Simulation summary

* K2NiF4-type Ca₂SiO₄: DFT-r2SCAN volume 11 Å³/atom [experiment: Ca2SiO4 (P21/c): volume 12.32 Å³/atom (diffraction)]
* MgBeC (P4/nmm): DFT-r2SCAN volume 9 Å³/atom
* ThRh₂Ge₂ (I4/mmm): r2SCAN+rVV10 volume 18 Å³/atom
* ordered Cd₀.₂Zn₀.₈Cl₂ (P4₂/n): r2SCAN+rVV10 volume 25 Å³/atom
* Na₂HfO₃ (C2/c): DFT-r2SCAN volume 12 Å³/atom
* HfSi2 (Fddd): DFT-r2SCAN volume 16 Å³/atom [experiment: HfSi2 (Cmcm): volume 16.23 Å³/atom (diffraction)]
* LaNi2P2 (I4/mmm): DFT-r2SCAN volume 16 Å³/atom [experiment: volume 15.47 Å³/atom (diffraction)]
* YPd₂P₂ (I4/mmm): r2SCAN+rVV10 volume 16 Å³/atom
* TlHgCl₃ (Pnma): r2SCAN+rVV10 volume 27 Å³/atom
* LaTcSi (P213): DFT-r2SCAN volume 22 Å³/atom
* η-MgZn₂ (P6₃/mmc): DFT-PBEsol volume 16 Å³/atom [experiment: volume 16.23 Å³/atom (diffraction)]
* YFeCoSi2 (I-4m2): DFT-r2SCAN volume 15 Å³/atom
* NaLaS₂ (P2/m): DFT-PBEsol volume 25 Å³/atom
* ThGe(PO₄)₂ (P1̄): DFT-r2SCAN volume 13 Å³/atom
* Ru2Al3 (I4/mmm): DFT-r2SCAN volume 13 Å³/atom
* Rb₃WO₄F (P6₃mc): DFT-r2SCAN volume 21 Å³/atom